Simulation summary

crystal & symmetry & theory & result & measured \\
\hline
P42/mnm GeO2(110) on P42/nmc HfO2(100) & - & r2SCAN+rVV10 with HSE06 band edges & valence offset (film less substrate) -0.223 eV; conduction offset (film less substrate) -2.78 eV & - \\
hexagonal Si$_{3}$N$_{4}$(10-10)/monoclinic Ba$_{2}$TiO$_{4}$(001) & - & r2SCAN+rVV10 with HSE06 band edges & valence offset (film less substrate) 1.19 eV; conduction offset (film less substrate) 1.21 eV & - \\
vanadium telluride VTe$_{5}$ & Cmcm, No. 63 & r2SCAN+rVV10 & density 6.03 g/cm³; energy above competing phases 73 meV/atom; cohesive energy 3.11 eV/atom; states at Fermi level 0.12 per eV per atom & - \\
bismuth tantalum oxide BiTaO$_{4}$ & Pnna, No. 52 & HSE06 & calculated least direct gap 4.49 eV; calculated band gap with spin-orbit coupling 4.18 eV & BiTaO4 (P-1): band gap 2.77 eV (powder, UV-visible diffuse reflectance); BiTaO4 (P-1): band gap 3.06 eV (powder, UV-vis diffuse reflectance) \\